Calculated properties

AgLi2SiO4 (space group No. 84) by r²SCAN => mean atomic volume 10.9 A^3/atom
ordered CuTe0.2S0.8 (space group No. 164) by r²SCAN+rVV10 => mean atomic volume 18.0 A^3/atom
Rh2Mn2S5 (space group No. 15) by r²SCAN+rVV10 => mean atomic volume 17.8 A^3/atom
CoRhSi (space group Pnma) by r²SCAN => mean atomic volume 12.0 A^3/atom
Cu2RhTi2Ge2Si2 (space group No. 19) by r²SCAN => mean atomic volume 14.3 A^3/atom
FeAgRbF6 (space group No. 62) by r²SCAN+U => mean atomic volume 15.4 A^3/atom
VTe2 (vanadium(IV) telluride) (space group No. 205) by r²SCAN+rVV10 => mean atomic volume 25.7 A^3/atom [experimental value: VTe2 (C2/m): volume 24.47 Å³/atom (diffraction)]
Sn2VO6B (space group No. 4) by r²SCAN+rVV10 => mean atomic volume 15.9 A^3/atom
ZnAg2SiO4 (space group No. 7), treated as non-magnetic by r²SCAN => mean atomic volume 13.0 A^3/atom [experimental value: ZnAg2SiO4 (Pc): volume 12.98 Å³/atom (diffraction)]
SnMg4O5 (space group No. 166) by r²SCAN+rVV10 => mean atomic volume 10.8 A^3/atom
MnCaO2 (space group No. 38) by r²SCAN => mean atomic volume 12.3 A^3/atom
CuBiSb2 (space group P4/nmm) by r²SCAN+rVV10 => mean atomic volume 26.6 A^3/atom